First-principles data

We ran DFT (r2SCAN) on ReRh3As4 in Pm and found that its V/N is 15.7 Å³ per atom.
When In5N2As2Sb in R3m (-2% uniaxial strain along [0001]) is calculated with PET-MAD-S 1.6 (machine-learned potential), the V/N is 23.7 Å³ per atom.
We ran hybrid DFT (HSE06) on GaAl6P4As3 in R3m ((0001)-plane biaxial strain: -0.8%) and found that its V/N is 21.2 Å³ per atom.
In the lab, MoF6 (Pnma) at ambient pressure shows a volume of 14.84 Å³/atom (diffraction). We ran rev-vdW-DF2 on MoF6 in P-31m (at 1 GPa) and found that its V/N is 13.7 Å³ per atom.
We ran EAM (force field) on Cu4Co3Ta3 in P3m1 and found that its V/N is 13.3 Å³ per atom.
We ran DFT (PBEsol) on BiCd2AcO6 in R3 (ordered R3 structure with 62% unlike-atom pairs) and found that its V/N is 14.8 Å³ per atom.
We ran DFT (PBEsol) on Pt6RuMn in Fm-3m and found that its V/N is 14.6 Å³ per atom.
We ran HSE06+D3 on InGeTe3 in R-3 (-4.5% biaxial strain in the (0001) plane) and found that its V/N is 29.9 Å³ per atom.
When PbB2ZrO6 in R-3 is calculated with DFT (PBEsol), the V/N is 12.3 Å³ per atom.
We ran rVV10 on Se7O6F30 in R-3 and found that its V/N is 12.8 Å³ per atom.
When NiCoZr in Cmcm is calculated with hybrid DFT (HSE06), the V/N is 13.8 Å³ per atom.
We ran DFT (r2SCAN) on ordered In0.75Ga0.25As0.75P0.25 in P4/mmm ((001)-plane biaxial strain: +1.2%) and found that its V/N is 21.9 Å³ per atom.
We ran r²SCAN+D3(BJ) on Zn2SeO in P-4m2 and found that its V/N is 16.2 Å³ per atom.
We ran DFT (r2SCAN) on Al4Cu3La2Mg in P-4m2 and found that its V/N is 19.9 Å³ per atom.
When VCaS3 in Pnma is calculated with HSEsol, the V/N is 18.5 Å³ per atom.
When Be3MgGe4P8 in C2 ((001)-plane biaxial strain: -1.5%) is calculated with DFT (r2SCAN), the V/N is 18.2 Å³ per atom.
When PtFeF6 in P-31c is calculated with DFT (r2SCAN), the V/N is 12.4 Å³ per atom.
We ran DFT (r2SCAN) on SnNiAuAg in P3m1 and found that its V/N is 17.6 Å³ per atom.
When Ni2Ir3Mo5 in Cm (at p = 10 GPa) is calculated with MACE-MPA-0 (machine-learned potential), the V/N is 13.8 Å³ per atom.
When ordered Mg0.25Cd0.25Zn0.5S in I-42m is calculated with DFT (PBEsol), the V/N is 21.3 Å³ per atom.
We ran PET-OMat-S (machine-learned potential) on WIrNi2Ge2 in P4mm and found that its V/N is 13.7 Å³ per atom.
We ran hybrid DFT (HSE06) on PdRhP in P4/nmm and found that its V/N is 14.2 Å³ per atom.
We ran MACE-MPA-0 (machine-learned potential) on Mo13Cu3 in Amm2 and found that its V/N is 15.2 Å³ per atom.
We ran DFT (r2SCAN) on ZrCu2Sr2Se5 in C2/m (uniaxially strained by -1.5% along [010]) and found that its V/N is 23.3 Å³ per atom.